DFT results

NiCoRuSi6 (P3m1) was studied in DFT-PBEsol, where its volume per atom equals 13 A^3/atom.
Within DFT-PBEsol, Mn2Fe3 (Fmmm) (-2.4% uniaxial strain along [010]) is found to have a lattice parameter along the a axis of 2.825 Å, a b-axis lattice constant of 3.826 Å, a lattice constant c of 19.71 Å, a theoretical density of 8.652 g/cc, an avg. NN distance r_NN of 2.376 Å and a d_min(Mn–first shell) of 2.374 Å.
Within DFT (r2SCAN), NiCoRu2Si8 (Cm) (-3% uniaxial strain along [001]) is found to have a maximum first-shell Ni–neighbour separation r_max of 2.388 Å and a mean lateral strain ε_lat of 1.136 %.
Within DFT-PBEsol, TiZr2SiO8 (I-4m2) is found to have a calculated lowest direct band-gap energy E_dir of 3.627 eV.
Within DFT-PBE, a two-dimensional structure of ordered AlSe0.5S0.5 is found to have a lowest optical phonon frequency at Γ (imaginary shown as negative) of 71.81 cm^-1.
Within MACE-MPA-0 (machine-learned potential), Sn4Pt (Ccce) (-2% biaxial strain in the (001) plane) is found to have an energy difference ΔE with respect to the unstrained lattice of 6.713 meV/atom and an avg. in-plane stress (+ = tension) of -2.277 GPa.
cobalt ferrite (CoFe2O4) (Fd-3m) (-1% biaxial strain in the (001) plane) was studied in rigid-ion Morse (force field), where its volume per atom equals 10 A^3/atom.
Al4Ga3P7 (R3m) (R3m order with 29% unlike pairs) was studied in MACE-MPA-0 (machine-learned potential), where its volume per atom equals 21 A^3/atom.
Within PBE+D3(BJ), ordered PtSSe0.5Te0.5 (Cm) (-3% uniaxial strain along [010], other dimensions held) is found to have a mean density of states in a window of roughly ±0.4 eV centred on E_F of 0.257 states/eV per atom, an energy difference ΔE with respect to the unstrained lattice of 11.09 meV/atom and a σ (uniaxial, tension positive) of -6.060 GPa.
Within DFT (r2SCAN), Zr2NbCN2 (P3m1) is found to have a mean density of states in a window of roughly ±0.2 eV centred on E_F of 0.319 states/eV per atom.
germanium telluride (GeTe) (P63mc) was studied in rev-vdW-DF2, where its volume per atom equals 34 A^3/atom. Experimentally, GeTe (Fm-3m) has a volume of 26.81 Å³/atom (diffraction).
MnTiSr2S6 (Fm-3m) was studied in DFT (LDA), where its formation energy from the elements equals -1.4 eV atom⁻¹.
W3NbO8 (P2/m) (on the lattice of NbTi3O8) was studied in DFT-PBE, where its calculated E_g equals 0.0 eV.
MoIrO5 (Pmma) (+3.6% shear strain between [001] and [010]) was studied in optB88-vdW, where its mean density of states in a window of roughly ±0.4 eV centred on E_F equals 0.401 states/eV per atom, its energy difference ΔE with respect to the unstrained lattice equals 3.055 meV/atom and its τ_shear equals 2.316 GPa.
Within hybrid DFT (HSE06), ordered Na0.5Li2.5Bi (P3m1) (on the lattice of NaLi5Sb2) is found to have a calculated E_g of 0.9 eV.
Within DFT-PBE, enargite Cu3AsS4 (+1.5% biaxial strain in the (001) plane, other dimensions held) is found to have an avg. NN distance r_NN of 2.307 Å, a d_min(As–first shell) of 2.305 Å and a maximum first-shell As–neighbour separation r_max of 2.328 Å.